Lattice constant a, by material and method

### CaS2C2O6F6 (R-3)
| source | value | notes |
|---|---|---|
| rev-vdW-DF2 | 5.242 Å | calculated |
| HSE06+D3 | 5.444 Å | calculated |
| experiment | 5.605 Å | synchrotron X-ray powder diffraction |

### LaTe2 (P4/nmm)
| source | value | notes |
|---|---|---|
| r²SCAN+D3(BJ) | 4.546 Å | calculated |
| experiment | 4.53 Å | Fe2As structure |
| experiment | 4.507 Å | Cu2Sb type |

### Th2Zn17 (R-3m)
| source | value | notes |
|---|---|---|
| PBEsol | 8.897 Å | calculated |
| experiment | 9.03 Å | Th2Zn17 type |

### CaCu5-type YCu5
| source | value | notes |
|---|---|---|
| PBEsol | 4.965 Å | calculated |
| PBE | 5.06 Å | calculated |
| r2SCAN | 5.008 Å | calculated |
| experiment | 5.005 Å | diffraction |
| experiment | 4.984 Å | diffraction |

### PrRu4P12 (Im-3)
| source | value | notes |
|---|---|---|
| HSE06 | 8.028 Å | calculated |
| LDA | 7.986 Å | calculated |
| r²SCAN+D4 | 8.056 Å | calculated |
| PBE0 | 8.026 Å | calculated |
| PBEsol | 8.009 Å | calculated |
| experiment | 8.052 Å | filled skutterudite |

### YFe3 (R-3m)
| source | value | notes |
|---|---|---|
| LDA | 4.893 Å | calculated |
| r2SCAN | 5.188 Å | calculated |
| HSE06 | 5.319 Å | calculated |
| PBEsol | 4.981 Å | calculated |
| PBE | 5.089 Å | calculated |
| experiment | 5.133 Å | PuNi3 type |

### CuZr (Pm-3m)
| source | value | notes |
|---|---|---|
| PBEsol | 3.225 Å | calculated |
| PBE | 3.271 Å | calculated |
| r2SCAN | 3.255 Å | calculated |
| LDA | 3.192 Å | calculated |
| experiment | 3.262 Å | experimental value quoted from Pearson's handbook |

### cubic perovskite BaPaO3
| source | value | notes |
|---|---|---|
| PBEsol | 4.44 Å | calculated |
| experiment | 4.45 Å | cubic perovskite |